Computed values

Q: What does evGW0@r2SCAN give for Cd2Hg4Se3S3 [P1]?
A: The theoretical band gap is 0.40 eV.

Task: estimate the PBEsol result for Rb2TlInO4 [P2/m] (+1% biaxial strain in the (010) plane).
Answer: theoretical band gap 1.23 eV

Q: What does r2SCAN give for hexagonal GaP (at 1 GPa)?
A: The theoretical band gap is 1.77 eV.
In experiments on GaP (P63mc), the band gap is 2.19 eV (nanostructure, film, 10 K, photoluminescence excitation).

Q: What does HISS+SOC give for BiTaZn [I4/mmm]?
A: The theoretical band gap is 0.00 eV.

Task: estimate the PBEsol result for Al3CuIr [I4mm].
Answer: theoretical band gap 0.00 eV

Task: estimate the PBEsol+DMFT result for B2FeInO6 [R-3] (remark: not the ground state).
Answer: theoretical band gap 4.37 eV

Task: estimate the AM05 result for Ag2P4Sr3Zn2 [P-3m1].
Answer: theoretical band gap 0.00 eV

Q: What does HSE06 give for CHf2In [R3m]?
A: The theoretical band gap is 0.00 eV.
Measurements on CHf2In (211 MAX phase, P63/mmc) find a band gap of 0 eV (a metal, no gap).

Q: What does HISS give for CdMgTe2 [Pmm2]?
A: The theoretical band gap is 2.65 eV.

Task: estimate the LDA (VWN) result for Al2CaO4 [Fd-3m].
Answer: theoretical band gap 4.13 eV

Task: estimate the r2SCAN+rVV10 result for Au2CaSn2 [I4/mmm].
Answer: theoretical band gap 0.00 eV

Q: What does HSE12+SOC give for Ga3SiY6Zn2 [I4mm] (on the lattice of Mg2Y6Ga3Si)?
A: The theoretical band gap is 0.00 eV.